Compound; Space group; System; Functional; Remark; Result; experimental value
ordered Rb0.5Na2.5As; P3m1; -; M11; -; computed band gap 4.7 eV; -
CdHgMg3Se5; Cm; -; HSE06; -; "onset of strong absorption (10 per μm) 3.255 eV; reflectance at 589 nm 21.86 %; refractive index at 589 nm 2.720; extinction coefficient at 589 nm 0.290; refractive index at 193 nm 2.576; extinction coefficient at 193 nm 1.926"; -
NaCdSbS3; C2/c; neutral vacant Cd site (site 1 of 2), 24-site supercell; HSE06; -; "computed widest gap near the Fermi level 1.589 eV; computed gap between filled and empty levels 0.000 eV"; -
indium monosulfide; -; Ga replacing In in a sheet, 1 of 18 replaced; HSE12s; -; ionization energy 6.8 eV; -
Ba2ZnO3; C2/c; -; HSE06; -; volume 17 Å³ per atom; volume 17.36 Å³/atom (diffraction)
Y2ZrIr3; P63/mmc; (10-10) surface, 9.8 Å thick film; PBEsol; -; density of states within about 0.2 eV of the Fermi level 0.697 states/eV per atom; -
BaAg2InSe4; I-42m; (100) surface, 3.6 Å thick film; r2SCAN+D3(BJ)-ATM+SOC; doubtful: it includes the strain energy of another functional's geometry; surface energy 0.5 J/m²; -
Al4P2AsSb; P3m1; (11-20) surface, 8.0 Å film; PBEsol+D3(BJ); -; electron affinity 4.0 eV; -
WAl12; Im-3; -; TM; -; density of states within about 0.4 eV of the Fermi level 0.334 states/eV per atom; -
Fe2TlSe2; I4/mmm; (100) surface, 5.4 Å thick film; PBEsol; -; magnetic moment 1.2 μB per atom; -
ordered AlP0.4As0.2Sb0.4; Cm; neutral P antisite on the Al site (next to 1 P and 3 Sb), 30-site supercell; PBEsol; doubtful; "net spin moment of the cell 0.118 μB; largest spin moment on one atom 0.018 μB"; -
Ta2W2MoN5; P-6m2; -; r2SCAN; -; "lattice constant a 2.898 Å; lattice constant c 14.40 Å"; -
MgZn6Se5Te2; R3m; neutral vacant Se site (site 5 of 5), 42-site supercell; LDA; -; computed gap between filled and empty levels 0.168 eV; -
ScGe2TaO8; I-4; neutral vacant O site (site 2 of 2), 24-site supercell, all Δμ = 0 relative to the elemental phases; LDA; doubtful: it includes the strain energy of another functional's geometry; formation energy 4.1 eV; -
Be2Zn5S4Se3; R3m; I replacing Se (site 1 of 3), 1 of 9 replaced; r2SCAN; -; substitution energy 3.0 eV; -
NbCo5; Cmmm; -; MACE-MPA-0 (machine-learned potential); -; formation energy 0.0 eV per atom; -
Cu3Au-type Pt3In; -; Ge replacing Pt, 1 of 24 replaced; PBEsol; doubtful; substitution energy -0.4 eV; -
CaSiF6; R-3; neutral Si vacancy, 32-atom cell, from the pure elements; PBEsol; -; formation energy 20.7 eV; -
Y2SbTe; R-3m; -; PET-OMat-S (machine-learned potential); -; lowest optical phonon at the zone centre (negative if imaginary) 109.9 cm⁻¹; -
Rb3RhH6; Fm-3m; (110) surface, 9.1 Å thick film; HSE06; -; ionization energy 4.7 eV; -
Sc3Zn2Ga; P-3m1; (11-20) surface, 9.3 Å film; BEEF-vdW; -; density of states within about 0.2 eV of the Fermi level 1.086 states/eV per atom; -
MgGa5; C2/m; -; r2SCAN+rVV10; -; density of states within about 0.4 eV of the Fermi level 0.343 states/eV per atom; -
Zr8Al4CN3; P-3m1; -; HSE06; -; density of states within about 0.4 eV of the Fermi level 0.300 states/eV per atom; -
CdAl2SnO6; R3; neutral vacant Cd site, 40-site supercell; r2SCAN; -; "mean outward shift of the defect site's first shell of neighbours 0.067 Å; largest shift of a host atom 0.154 Å"; -